| crystal | symmetry | system | method | remark | result | measured |
|---|---|---|---|---|---|---|
| ordered Nb0.5Ta1.5CrC3 | P3, trigonal | - | SevenNet-0 (machine-learned potential) | - | elastic constant C44 55.87 GPa; Poisson's ratio (Hill average) 0.390; longitudinal speed of sound in a polycrystal 5.402 km/s; transverse speed of sound in a polycrystal 2.297 km/s; elastic Debye temperature 344.0 K | - |
| ZrTaSi2 | R-3m, rhombohedral | biaxial ε∥ = -2%, (0001) plane | r2SCAN meta-GGA | - | computed band gap 0.00 eV | - |
| W2CuCdO8 | P2, monoclinic | - | DFT (PBE) | - | largest spin moment on one atom 0.775 μB | - |
| ordered In0.5Ga0.5N | P4/mmm, tetragonal | - | revPBE | doubtful | density of states within about 0.2 eV of the Fermi level 0.125 states/eV per atom | - |
| MoW2O9 | Cmmm, orthorhombic | -1% uniaxial strain parallel to [010] | DFT (PBE) | - | volume 15.3 Å³/atom | - |
| Sn3S4Se2 | P3m1, trigonal | - | PBE+D3(BJ) | - | volume 23.4 Å³/atom | - |
| PI3 | - | sheet | PW91 | - | ionization energy 5.82 eV | - |
| PbSi4Ge5 | I-4m2, tetragonal | - | DFT (PBE) | - | shear modulus (Hill average) 40.60 GPa; Young's modulus (Hill average) 99.87 GPa; elastic constant C11 121.0 GPa; elastic constant C12 27.51 GPa; elastic constant C13 39.47 GPa; elastic constant C33 100.4 GPa | - |
| HfTaS2Te2 | - | sheet, +0.5% biaxial strain in its plane | r2SCAN meta-GGA | - | work function 4.68 eV | - |
| Bi3ScO6 | P-3m1, trigonal | - | HSEsol | - | computed smallest direct gap 2.381 eV | - |
| In5N2P3 | Imm2 | -2.25% uniaxial strain along [100], other dimensions held | vdW-DF-cx | - | energy relative to the unstrained cell 4.528 meV/atom; uniaxial stress, positive in tension -3.062 GPa | - |
| VTiO4 | P2_1/c, monoclinic | -2.4% strain along the [100] axis, no transverse cell relaxation | DFT (PBE) | - | net magnetic moment 0.17 μB/atom | - |
| Mo2NbTi | P2/m, monoclinic | - | revPBE | - | density of states within about 0.2 eV of the Fermi level 1.197 states/eV per atom; mean Fermi velocity 3.704 10⁵ m/s | - |
| Ni2PtPd | P4mm, tetragonal | - | DFT (PBE) | - | density of states within about 0.2 eV of the Fermi level 1.386 states/eV per atom; mean Fermi velocity 2.696 10⁵ m/s; spin polarisation near the Fermi level -57.50 %; largest spin moment on one atom 0.774 μB; Drude plasma energy (mean over directions) 5.877 eV; Drude plasma energy (in the basal plane) 6.205 eV | - |
| TiScN2 | Pmmn, orthorhombic | - | r2SCAN meta-GGA | - | density of states within about 0.2 eV of the Fermi level 0.294 states/eV per atom | - |
| ordered Ge0.25Si0.75 | P-4m2, tetragonal | - | GW (G0W0@LDA) | - | computed band gap 0.89 eV | - |
| B2 RuTi | - | - | PET-MAD-S 1.6 (machine-learned potential) | - | volume 14.5 Å³/atom | volume = 14.47 Å³/atom (diffraction) |
| AlCuMo3Nb3 | Pmm2, orthorhombic | - | PET-OMat-S (machine-learned potential) | - | lowest optical phonon at the zone centre (negative if imaginary) 69.31 cm⁻¹ | - |
| ordered InAl0.5Ga0.5O3 | Cm, monoclinic | - | DFT (PBEsol) | - | lattice constant a 12.93 Å; lattice constant b 3.202 Å; lattice constant c 5.971 Å; density 5.789 g/cm³; mean distance to the nearest neighbour 1.873 Å; β of the conventional cell 101.4 ° | - |
| ordered PbS0.75Se0.25 | C2/m, monoclinic | - | r2SCAN meta-GGA | - | volume 27.3 Å³/atom | - |
| ZnSnO2 | P4mm, tetragonal | - | r2SCAN meta-GGA | - | mean electron effective mass 0.53 m_e | - |
| Ga3Pd7 | C2/m, monoclinic | under biaxial strain of -3% in the (001) plane, other dimensions fixed | r2SCAN meta-GGA | - | energy relative to the unstrained cell 35.71 meV/atom; mean in-plane stress, positive in tension -14.22 GPa | - |
| trigonal tellurium | - | under biaxial strain of +1% in the (0001) plane, other dimensions fixed | PET-MAD-S 1.6 (machine-learned potential) | - | energy relative to the unstrained cell 0.666 meV/atom; mean in-plane stress, positive in tension 0.285 GPa | - |
| InAlSb2 | P3m1 | +2% uniaxial strain along [11-20], other dimensions held | PET-OMAD-S (machine-learned potential) | - | energy relative to the unstrained cell 2.973 meV/atom; uniaxial stress, positive in tension 1.496 GPa | - |